Computed values

Boltzmann equation in r²SCAN gives Sc$_2$O$_3$ (space group R-3c) an orientationally averaged κ$_{lat}$ at 300 K from r2SCAN of 15.5 W/m-K, a lattice thermal conductivity anisotropy ratio κ$_{max}$/κ$_{min}$ at 300 K (BTE, r2SCAN) of 1.00, a 300 K lattice thermal conductivity (LTC) in the lowest-κ direction from r2SCAN Boltzmann transport calculations of 15.51 W/m-K and an average frequency-normalised phonon linewidth at 300 K (Boltzmann transport, r2SCAN) of 1.4 %. Experiment gives Sc2O3 (bixbyite, Ia-3) a thermal conductivity of 17 W/(m K) (298 K).
Boltzmann equation in r²SCAN predicts that NaZnP (space group P6$_3$/mmc) has an orientationally averaged κ$_{lat}$ at 300 K from r2SCAN of 4.19 W/m-K, a lattice thermal conductivity anisotropy ratio κ$_{max}$/κ$_{min}$ at 300 K (BTE, r2SCAN) of 3.94, a 300 K lattice thermal conductivity (LTC) in the lowest-κ direction from r2SCAN Boltzmann transport calculations of 1.42 W/m-K and an average frequency-normalised phonon linewidth at 300 K (Boltzmann transport, r2SCAN) of 2.0 %.
Boltzmann equation in r²SCAN predicts that NaZnSb (space group P6$_3$mc) has an orientationally averaged κ$_{lat}$ at 300 K from r2SCAN of 2.09 W/m-K, a lattice thermal conductivity anisotropy ratio κ$_{max}$/κ$_{min}$ at 300 K (BTE, r2SCAN) of 1.03, a 300 K lattice thermal conductivity (LTC) in the lowest-κ direction from r2SCAN Boltzmann transport calculations of 2.05 W/m-K and an average frequency-normalised phonon linewidth at 300 K (Boltzmann transport, r2SCAN) of 2.4 %. Measurements on NaZnSb (P4/nmm) find a thermal conductivity of 1.5 W/(m K) (polycrystal, 100% dense, 295 K, less the electrons' part, total less Wiedemann-Franz part).